Calculated properties

Crystal, Space group, System, Theory, Result, experiment
Al1 Ga2 P3, #36, Cmc21 order with 33% unlike pairs, DFT-PBE, energy of formation -0.5 eV/atom, -
Cd1 Se1 Sn1 Te1, #156, -, PET-MAD-S 1.6 (machine-learned potential), shear modulus (Hill average) 6.04 GPa; Young's modulus (Hill average) 17.06 GPa; elastic constant C11 52.99 GPa; elastic constant C12 50.40 GPa; elastic constant C13 15.39 GPa; elastic constant C33 40.79 GPa, -
Ag2 Ni1 O2, #166, -, RPBE, net moment 0.1 μB/atom, -
C1 Ge2, #164, -, DFT-PBE, lowest optical phonon at the zone centre (negative if imaginary) 67.10 cm⁻¹, -
Pb2ZrTiO6 (PZT 50/50), #225, -, DFT (r2SCAN), volume 13 Å³/atom, -
zinc blende indium phosphide, -, -, MACE-MPA-0 (machine-learned potential), volume 27 Å³/atom, volume 25.03 Å³/atom (diffraction)
Pd1 Si1 Ti1, #216, -, PET-OMat-S (machine-learned potential), bulk modulus 152 GPa, -
CuCo2S4 (copper cobalt sulfide), #227, +1.6% biaxial strain in the (001) plane, DFT-PBE, "density of states within about 0.4 eV of the Fermi level 0.500 states/eV per atom; energy relative to the unstrained cell 4.335 meV/atom; mean in-plane stress, positive in tension 2.811 GPa", -
wurtzite InAs, P63mc, "+2.4% biaxial strain in the (11-20) plane, other dimensions held", DFT (LDA), "energy relative to the unstrained cell 12.88 meV/atom; mean in-plane stress, positive in tension 3.030 GPa", -
Ba3 Hf1 O5, #140, -, DFT-PBE, energy of formation -2.9 eV/atom, -
Br1 P1 W1, #187, -, RPBE, calculated band gap 0.0 eV, -
Ge3 Pb1 Sn4, #6, +0.75% shear strain between [010] and [001], DFT-PBEsol, density of states within about 0.2 eV of the Fermi level 0.111 states/eV per atom; energy relative to the unstrained cell 0.090 meV/atom; shear stress 0.124 GPa, -